Calculated properties

crystal  symmetry  case  theory  remark  result  lab value
beta-GaS  P63/mmc  started as P63/mmc  HSE06+D3(BJ)  -  calculated VBM–CBM gap 2.43 eV  band gap = 2.53 eV (beta polytype, hexagonal, 300 K, photomodulated reflectance)
Al3GaN3P  Amm2  -0.5% strain applied along the [010] axis  PET-OMat-S+D3(BJ) (machine-learned potential)  -  volume per atom 12.7 Å³ per atom  -
CuI4In  I-4  -  N12  doubtful: it relaxed to a cell whose proportions differ from the given one's by over 8%  effective mass of electrons 0.62 m_0  -
Fr2CaZnI6  P-3m1  -  r2SCAN  -  enthalpy of formation -1.59 eV atom⁻¹  -
Fe3Ni  Pmmm  -  PBEsol  doubtful  DOS near EF (about ±0.2 eV) 1.298 states/eV per atom; average Fermi velocity 2.468 10⁵ m/s; spin polarization near the Fermi level 5.65 %; largest local magnetic moment (spin contribution) 1.754 Bohr magnetons  -
LaZnPO  R-3m  -  HSE06  -  lattice parameter along the a axis 4.034 Å; lattice parameter c 31.52 Å; mass per unit volume 5.635 g/cm^3; average nearest-neighbor distance ⟨dNN⟩ 2.421 Å; shortest bond length from Zn to its first coordination sphere 2.432 Å; longest center-to-vertex distance in the Zn coordination polyhedron 2.543 Å  -
ordered SrS0.75Se0.25  Pm-3m  -  HISS+SOC  -  calculated minimum direct band gap 3.675 eV  -
Ag2NiO2Se2Sr2  I4/mmm  -  r2SCAN  doubtful  enthalpy of formation -1.49 eV atom⁻¹  -